Computed values

1. MgZnO2 (P-4m2): PBEsol on HSE06 bands + spin-orbit coupling mean mobility of electrons over crystal directions at 300 K 190.6 cm2/V·s, electron mobility in the ab plane at 300 K 190.5 cm2/V·s, μ<sub>e</sub>,∥c (300 K) 190.7 cm2/V·s, electron mobility at 300 K averaged over directions in the strained plane 190.6 cm2/V·s, out-of-plane component of the electron mobility μ<sub>n</sub> under in-plane strain (300 K) 190.5 cm2/V·s
2. rock-salt TaC (Fm-3m): r²SCAN electrical resistivity at 300 K 20.2 uOhm cm; vs experiment: resistivity 30 μΩ cm (fcc, 293 K)
3. vacancy-ordered double perovskite cesium tin(IV) chloride (Fm-3m), at 1.5 gigapascals: DFT-LDA (remark: doubtful) harmonic mean of the directional hole effective masses 1.305 m_0
4. tetragonal As2 B1 In2 Sb1 (I-4m2): r²SCAN formation energy from the elements 0.14 eV per atom
5. IrO2 (P42/mnm), +0.8% biaxial strain in the (001) plane: GGA-PBEsol density of electronic states g(E) within roughly 0.2 eV on either side of the Fermi level 0.479 states/eV per atom, orientationally averaged unscreened plasma frequency 3.903 eV, basal-plane Drude plasma energy ħω_p 4.214 eV, bare c-axis plasma frequency ω<sub>p</sub>,c 3.189 eV, orientation-averaged ρλ product 11.98 10⁻¹⁶ Ω m², product of resistivity and electron mean free path in the ab plane 10.71 10⁻¹⁶ Ω m²
6. marcasite-type FeSe2 (Pnnm), -1.2% biaxial strain in the (100) plane: HSE calculated bandgap energy 1.45 eV; vs experiment: unstrained FeSe2 (Pnnm): band gap 0.9 eV
7. zinc blende ZnS (F-43m): HSE06@PBE calculated smallest direct gap 3.390 eV; vs experiment: band gap 3.6 eV (sphalerite)
8. rock salt calcium telluride (Fm-3m): SCAN CBM effective mass 0.36 m_0
9. zinc-blende InP (F-43m): r²SCAN volume 25.7 A^3/atom; vs experiment: volume 25.41 Å³/atom (diffraction)
10. B20 iron monosilicide, at 3 gigapascals: GGA-PBEsol minimum optical phonon frequency ω<sub>min</sub> at the Γ point (imaginary modes negative) 215.5 cm-1, directionally averaged lattice thermal conductivity κ<sub>L</sub> at 300 K 25.39 W m-1 K-1, mean κ<sub>lat</sub> of the monoisotopic crystal at T = 300 K 26.01 W m-1 K-1; vs experiment: FeSi (P213) at ambient pressure: thermal conductivity 10 W/(m K) (298 K)
11. delafossite silver indium oxide, (0001) plane strained biaxially by +3.6%: AM05 volume 15.8 A^3/atom; vs experiment: unstrained AgInO2 (R-3m): volume 14.63 Å³/atom (diffraction)
12. B2 cobalt aluminide: EAM (force field) volume 13.1 A^3/atom
13. Mg4SnGe (P4/mmm): revPBE mixing energy relative to Mg<sub>2</sub>Ge and Mg<sub>2</sub>Sn in the Fm-3m structure 14.81 meV atom⁻¹
14. WVN2 (P-6m2): PET-OMAD-S (machine-learned potential) Hill-averaged shear modulus G<sub>H</sub> 193.0 GPa, VRH Young's modulus 486.3 GPa, C<sub>11</sub> 573.1 GPa, C<sub>12</sub> 190.8 GPa, C<sub>13</sub> 208.9 GPa, C<sub>33</sub> 685.1 GPa
15. cubic ordered Zr<sub>0.75</sub>Ti<sub>0.25</sub>N (Pm-3m): r²SCAN density of electronic states g(E) within roughly 0.2 eV on either side of the Fermi level 0.387 states/eV per atom
16. tetragonal Ir2 Ti1 W1 (P4/mmm): GGA-PBEsol minimum optical phonon frequency ω<sub>min</sub> at the Γ point (imaginary modes negative) 92.32 cm-1, basal-plane ρ<sub>e</sub>-ph at 300 K 18.41 uOhm cm, c-axis electron-phonon resistivity at 300 K 22.65 uOhm cm, e-ph coupling constant 0.726, electronic mean free path at T = 300 K 4.906 nm
17. cubic rhenium trioxide, (111) plane strained biaxially by -2%: r²SCAN (remark: doubtful) density of electronic states g(E) within roughly 0.2 eV on either side of the Fermi level 0.208 states/eV per atom
18. alpha-nickel monosulfide (P6<sub>3</sub>/mmc): r²SCAN product of resistivity and electron mean free path in the ab plane 14.62 10⁻¹⁶ Ω m², ρ<sub>0λ</sub> along c 7.137 10⁻¹⁶ Ω m²
19. Li3Au (Fm-3m), -1.5% uniaxial strain along [001]: GGA-PBEsol volume 15.0 A^3/atom; vs experiment: unstrained Li3Au (Fm-3m): volume 15.64 Å³/atom (diffraction)
20. trigonal C1 N1 Ti1 V1 (P3m1): PET-OMat-S (machine-learned potential) volume 9.5 A^3/atom
21. tetragonal I4 K2 Mg1 (I4/mmm): GGA-PBEsol C<sub>13</sub> 9.22 GPa, C<sub>33</sub> 28.21 GPa, C<sub>44</sub> 2.70 GPa, ν<sub>H</sub> 0.337, speed of sound (longitudinal, polycrystalline) 2.491 km/s, transverse wave speed c<sub>T</sub> in a polycrystalline solid 1.236 km/s
22. Be (P63/mmc): r²SCAN electrical resistivity at 300 K 3.2 uOhm cm; vs experiment: resistivity 4.2 μΩ cm (polycrystal, commercially pure grade, up to 1.5% BeO)
23. Ti<sub>2</sub>CGe MAX phase (P6<sub>3</sub>/mmc), uniaxial strain ε = -0.75% along [0001]: LDA (VWN) density of electronic states g(E) within roughly 0.2 eV on either side of the Fermi level 0.396 states/eV per atom
24. tetragonal Ba2 N2 Zn1 (I4/mmm): GGA-PBE calculated bandgap energy 0.47 eV
25. CsMgBr3 (P63/mmc): GGA-PBEsol volume 32.0 A^3/atom
26. hexagonal titanium diboride: WC density of electronic states g(E) within roughly 0.4 eV on either side of the Fermi level 0.141 states/eV per atom
27. Si3GeO8 (Immm): PET-OMAD-S (machine-learned potential) Hill-averaged shear modulus G<sub>H</sub> 185.2 GPa, VRH Young's modulus 451.6 GPa, maximum zone-centre vibrational frequency of the computational cell 893.0 cm-1, mixing energy relative to GeO<sub>2</sub> and SiO<sub>2</sub> in the P42/mnm structure 18.85 meV atom⁻¹, ν<sub>H</sub> 0.219, speed of sound (longitudinal, polycrystalline) 10.38 km/s
28. metacinnabar (mercuric sulfide): GGA-PBEsol speed of sound (longitudinal, polycrystalline) 3.267 km/s, transverse wave speed c<sub>T</sub> in a polycrystalline solid 1.432 km/s, Debye temperature (elastic) 163.6 K; vs experiment: HgS (cinnabar, P3121): longitudinal speed of sound 2.4 km/s, transverse speed of sound 1.27 km/s; HgS (phase not stated): Debye temperature 152 K (calorimetric, extrapolated to 0 K)
29. rhombohedral sodium niobium oxide (R3c): GGA-PBE (remark: doubtful) harmonic mean of the directional hole effective masses 2.882 m_0
30. C (Fd-3m), at 16 GPa: GGA-PBEsol volume 5.4 A^3/atom; vs experiment: C (Fd-3m) at ambient pressure: volume 5.67 Å³/atom (303 K, diffraction)
31. Ta2GeSi3 (P4mm): GGA-PBEsol C<sub>33</sub> 408.5 GPa, C<sub>44</sub> 187.3 GPa, orientationally averaged unscreened plasma frequency 5.517 eV, basal-plane Drude plasma energy ħω_p 5.880 eV, bare c-axis plasma frequency ω<sub>p</sub>,c 4.706 eV, orientation-averaged ρλ product 13.21 10⁻¹⁶ Ω m²
32. tetragonal Al2 As2 In1 P1 (I-4m2): GGA-PBEsol mass per unit volume 4.093 g/cm³, average nearest-neighbor distance ⟨d<sub>NN</sub>⟩ 2.457 Å, lattice constant a 4.059 Å, lattice parameter c 17.21 Å, average of the 4 shortest interatomic distances from the P site 2.411 Å